Simulation summary

Formula  Symmetry  Case  Theory  Volume [Å³/atom]  experimental value
CrVC2  R-3m, no. 166  -  DFT (r2SCAN)  8.9  -
BaLiI2Br  Cmcm, no. 63  -  DFT (r2SCAN)  34.8  -
YLaAsTe  P2_1/m, no. 11  -  DFT (PBE)  29.3  -
Cu4B12S7  I4_1, no. 80  -  r2SCANh  12.9  -
ZrNCl  P213  -  r2SCAN+rVV10  16.0  ZrNCl (R-3m): volume 17.29 Å³/atom (diffraction)
CsF3  I-42d  no spin  DFT (r2SCAN)  26.6  -
Sn4Ru7Ti4  P-43m, no. 215  -  DFT (r2SCAN)  16.1  -
L12 AlZr3  -  -  DFT (PBE)  21.0  volume 21.18 Å³/atom (diffraction)
Ni2FeMgB2  P6_2, no. 171  spin-unpolarized  DFT (r2SCAN)  9.8  -
Ni3O6P  P-3m1, no. 164  -  DFT (PBE)  9.8  -
CsCuO  Cmcm  -  DFT (PBE)  27.4  volume 25.60 Å³/atom (diffraction)
Ta2Se3  P21/m  -  DFT (r2SCAN)  20.3  -
VLi8O6  R-3, no. 148  -  DFT (r2SCAN)  8.1  -
LaPdSi3  I4mm  -  DFT (r2SCAN)  18.4  -
LuHO (lutetium oxyhydride)  P4_2/mmc, no. 131  -  r2SCAN+rVV10  11.3  -
Rh2Cu5  R-3m  -  DFT (r2SCAN)  12.3  -
FeTaAs  Pnma, no. 62  spin-unpolarized  DFT (r2SCAN)  13.7  -
LuK3Cl6  R3, no. 146  -  DFT (PBE)  33.3  -
Rh2BaGe2  P2_1/c, no. 14  -  DFT (r2SCAN)  21.8  -
La2CuCoO6  R-3  -  r2SCAN+U  11.7  -
Fe8Co3ZnO16  P-4m2, no. 115  -  r2SCAN+U  10.8  -
HgTi3H3  Pm-3n, no. 223  -  DFT (r2SCAN)  10.9  -
Mn2K2HF5  P4/mmm, no. 123  -  r2SCAN+U  14.2  -
Ca2CoFeO5  Pmc21  -  DFT (r2SCAN)  12.4  Ca2CoFeO5 (Pbcm): volume 12.24 Å³/atom (293 K, diffraction)
CaEr2Se4  P2/m  -  r2SCAN+rVV10  27.4  -
Ni2CdF7  C2/c, no. 15  -  r2SCAN+U  13.4  -
CsSbBr6  F-43m, no. 216  -  r2SCAN+rVV10  38.0  -
Mn3CoO4  I-42m, no. 121  -  r2SCAN+U  12.9  -
Os3MoNb4  Im-3m, no. 229  -  DFT (PBE)  16.3  -
SnCs2I2Cl2  I4/mmm, no. 139  -  hybrid DFT (HSE06)  43.9  -
PuAl2CeO6  I-42m, no. 121  -  r2SCAN+U  10.7  -
V2NdBaO6  Fm-3m, no. 225  -  DFT (PBE)  12.0  -